Crystal & Space group & System & Functional & Remark & Result & measured \\
\hline
cubic CuIn2 & Fm-3m & in the AuIn2 lattice & PET-OMat-S (machine-learned potential) & without LO-TO splitting & ω_max(Γ) 98 1/cm & - \\
rutile (TiO2) & - & P = 7.5 GPa & GW (G₀W₀@PBE) & - & calculated minimum direct energy gap 3.229 eV & TiO2 (rutile, P42/mnm) at ambient pressure: smallest direct gap = 3.2 eV \\
Eu3Fe2Rh6B6 & Fmmm & - & PBE+U & - & maximum local spin moment 6.700 μ_B & - \\
cubic CdIn2Se4 & Fd-3m & in the CdIn2S4 lattice & DFT-PBE & doubtful & average high-frequency dielectric constant 8.882; zero-frequency electronic refractive index (directional average) 2.980 & - \\
Mn2SeSO8 & Amm2 & - & DFT-r2SCAN & - & hole effective mass (harmonic mean over directions) 1.253 m_e; maximum local spin moment 4.579 μ_B & - \\
hexagonal WVS4 & P-6m2 & +1% [1-100] uniaxial strain & PBE+D3(BJ) & - & volume 17.0 Å3/atom & - \\
monoclinic K3SbFe2O6 & C2/m & - & PBE+U & - & enthalpy of formation -1.78 eV per atom & - \\
AuCdSn2 & P-3m1 & - & DFT-PBE & - & enthalpy of formation -0.09 eV per atom & - \\
NbS2I2 & - & two-dimensional structure & HSE06@PBE & - & calculated bandgap energy 2.37 eV & - \\
Sc2Al3BN6 & Cm & - & DFT-PBEsol & - & volume 10.7 Å3/atom & - \\
cubic ordered Sn0.5Si0.5O2 & F-43m & - & DFT-PBE & - & volume 22.9 Å3/atom & - \\
trigonal NiCo2Ge2 & P3m1 & - & DFT (LDA) & - & lattice constant a 3.827 Å; cell length c 4.792 Å; density ρ 8.792 g/cm³; mean NN distance 2.307 Å & - \\
orthorhombic TaNbAsP & Imm2 & +0.8% [010] uniaxial strain & r2SCAN+rVV10 & - & density of states N(E) averaged over approximately EF ± 0.2 eV 0.134 states/eV per atom & - \\
orthorhombic InBAsP & Pmm2 & - & DFT (LDA) & without LO-TO splitting & ω_max(Γ) 612 1/cm & - \\
delafossite CuRhO2 & - & -0.8% [1-100] uniaxial strain & DFT-r2SCAN & - & volume 11.7 Å3/atom & unstrained CuRhO2 (R-3m): volume = 11.71 Å³/atom (diffraction) \\
orthorhombic InGaAlSb3 & Imm2 & +2% (100) biaxial strain & DFT-PBEsol & - & elastic strain energy 7.261 meV atom⁻¹; half-trace of the in-plane stress tensor (compression negative) 1.820 GPa & - \\